DFT results

[DFT-LDA] WTa2Pt (P4/mmm): V/N = 16 A^3/atom
[PET-MAD-S 1.6 (machine-learned potential)] Ag2ZnSnSe3S (Cm): V/N = 25 A^3/atom
[DFT (r2SCAN)] Nb2Mo3 (I4/mmm): V/N = 16 A^3/atom
[hybrid DFT (HSE06)] silver aluminum ditelluride (AgAlTe2) (Pmn21), under biaxial strain of -0.8% in the (100) plane: V/N = 31 A^3/atom [observed: unstrained AgAlTe2 (I-42d): volume = 29.31 Å³/atom (diffraction)]
[DFT (PBEsol)] Pb3Ta2O8 (R-3m): V/N = 16 A^3/atom
[DFT (PBEsol)] CaN6 (P21/m): V/N = 13 A^3/atom
[SevenNet-0 (machine-learned potential)] PdInNiSn2 (P3m1): V/N = 20 A^3/atom
[hybrid DFT (HSE06)] Li2AcAlSe3S (Cm): V/N = 23 A^3/atom
[DFT (r2SCAN)] ScInN2 (R3m): V/N = 15 A^3/atom
[DFT (PBEsol)] Sc2PdAg (Fm-3m): V/N = 18 A^3/atom
[DFT-LDA] Pd4Si (Cmmm): V/N = 15 A^3/atom
[hybrid DFT (HSE06)] ScZrTi2Bi2 (I4mm): V/N = 22 A^3/atom
[TM] wurtzite-derived Mg2PN3, under biaxial strain of -2% in the (100) plane: V/N = 10 A^3/atom [observed: unstrained Mg2PN3 (Cmc21): volume = 10.87 Å³/atom (diffraction)]
[MS-B86bl] Au2Al (P63/mmc): V/N = 17 A^3/atom
[PET-OMAD-S (machine-learned potential)] MgCdTe2 (R3m), -2% uniaxial deformation along [0001]: V/N = 34 A^3/atom
[DFT-LDA] Cu2ZnZrSe4 (I-42m): V/N = 22 A^3/atom